nordenskiöldine (CaB₂SnO₆), at 3 GPa
functional: GGA-PBEsol
me*: 0.70 m_0

Ta₃Mn₃Sb₂ (Pmm2)
functional: PET-OMat-S (machine-learned potential)
Voigt–Reuss–Hill shear modulus: 60.17 GPa
Young's modulus (Voigt–Reuss–Hill average): 150.8 GPa

Sr₂GeVO₆ (P3̄m1)
functional: BLYP
remark: doubtful: it includes the strain energy of another functional's geometry
formation enthalpy: -2.34 eV per atom

cubic ZnTe
functional: SevenNet-l3i5 (machine-learned potential)
mean atomic volume: 29.6 Å3/atom
measured: volume 28.08 Å³/atom (diffraction)

CoAuCu (P3m1), at 5 GPa
functional: EAM (force field)
mean atomic volume: 13.2 Å3/atom

rock-salt HfN
functional: optB88-vdW
remark: without LO-TO splitting
ω_max(Γ): 494 1/cm

InGaSe2 (P4/mmm)
functional: LDA
mean atomic volume: 21.7 Å3/atom

WMo3Se12 (Pm)
functional: LDA
hole effective mass (harmonic mean over directions): 0.422 m_0

KFeF₄ (Cmcm)
functional: PBE+U
formation enthalpy: -2.87 eV per atom

W₂SeTe₃ (P3̄m1)
functional: PBE+D3(BJ)
calculated direct band gap: 0.678 eV

Pt2TlS3 (P-3m1), -0.75% biaxial strain in the (0001) plane
functional: WC
calculated VBM–CBM gap: 1.02 eV

Hf₃V₂Sn₃ (P6₃/mcm)
functional: GGA-PBE
formation enthalpy: -0.25 eV per atom

Si₅C₄Ge (P3m1), at 8 GPa
functional: GFN1-xTB (tight binding)
mean atomic volume: 12.8 Å3/atom

ZrGeTe (P4/nmm)
functional: LDA
mean atomic volume: 20.6 Å3/atom
measured: volume 21.42 Å³/atom (diffraction)

Al (Fm-3m)
functional: PW91
B0: 75 GPa
measured: bulk modulus 70 GPa (typical value)

CdZn₂S₃ (Imm2), +0.5% biaxial strain in the (100) plane
functional: GGA-PBE
total energy per atom referenced to zero strain: 0.302 meV/atom
half-trace of the in-plane stress tensor (compression negative): 0.588 GPa

Sc₂C₂IBr, atomically thin sheet
functional: GGA-PBE
average DOS within approximately ±0.2 eV of the Fermi level: 0.336 states/eV per atom

MnNi4 (R-3m)
functional: MACE-MPA-0 (machine-learned potential)
Voigt–Reuss–Hill shear modulus: 78.87 GPa
Young's modulus (Voigt–Reuss–Hill average): 204.7 GPa
elastic modulus C11: 286.9 GPa
elastic modulus C12: 107.5 GPa
elastic modulus C13: 97.69 GPa
elastic modulus C33: 343.7 GPa
measured: MnNi4 (alloy, Fm-3m): Young's modulus 191 GPa (nanoindentation)

AuSi₄ (Ccce)
functional: PET-OMat-S (machine-learned potential)
mean atomic volume: 16.4 Å3/atom

calcite-type MgCO₃, +3.6% uniaxial strain along [11-20]
functional: PBE+D3
total energy per atom referenced to zero strain: 7.161 meV/atom
uniaxial stress (+ tensile, − compressive): 6.453 GPa

hexagonal BN, started as P63/mmc
functional: LDA
remark: doubtful: it includes the strain energy of another functional's geometry
ΔE relative to Fmm2: -0.240 meV/atom

SnGeO₄ (P2₁/c), -0.5% biaxial strain in the (001) plane
functional: rigid-ion Morse (force field)
mean atomic volume: 10.5 Å3/atom

Y2PTe2S (P-3m1), at 2 GPa
functional: GGA-PBE
calculated VBM–CBM gap: 0.00 eV

α-Si₃N₄, +1% biaxial strain in the (0001) plane, other dimensions held
functional: GGA-PBE
average nearest-neighbor distance ⟨dNN⟩: 1.749 angstrom
smallest first-neighbour distance of nitrogen: 1.743 angstrom
longest center-to-vertex distance in the N coordination polyhedron: 1.770 angstrom

spinel CdCr₂S₄ (Fd3̄m)
functional: revTPSS
max. atomic spin moment ms: 2.971 Bohr magnetons
measured: ordered moment 3 μB (normal cubic spinel, single crystal, for Cr, 2 K, SQUID magnetometry)

BaCaCr₂O₆ (P4/mmm), -3% biaxial strain in the (001) plane
functional: PBE+U
remark: not the ground state
average DOS within approximately ±0.2 eV of the Fermi level: 0.212 states/eV per atom
spin polarization near EF: 48.19 %

AlGe₂TaO₆ (P4/mmm), at 5 GPa
functional: GGA-PBEsol
mean atomic volume: 11.2 Å3/atom

Cu2MnV3O8 (P31c)
functional: PBE+U
calculated band gap on the k-point mesh, which may exceed the true gap (0 if below 0.1 eV): 0.44 eV

Mg5S2Se3 (I-4m2)
functional: GGA-PBE
formation enthalpy: -1.32 eV per atom

Ga₂PAs (P3m1), +3% biaxial strain in the (0001) plane
functional: WC
calculated VBM–CBM gap: 0.38 eV
measured: unstrained GaP0.5As0.5 (alloy, F-43m): band gap 2.05 eV

GeScSbTe₄ (R3m)
functional: rev-vdW-DF2
lattice parameter a: 4.186 angstrom
cell parameter along the c axis: 41.46 angstrom
ρ_calc: 5.935 g/cm^3
average nearest-neighbor distance ⟨dNN⟩: 2.913 angstrom

cubic SrTiO₃ (Pm3̄m), at 5 GPa
functional: GGA-PBE
lattice parameter a: 3.906 angstrom
ρ_calc: 5.111 g/cm^3
average nearest-neighbor distance ⟨dNN⟩: 2.115 angstrom
mean distance between the titanium site and the 6 closest atoms: 1.953 angstrom
measured: SrTiO3 (Pm-3m) at ambient pressure: a = 3.906 Å, density 5.12 g/cm³ (293 K)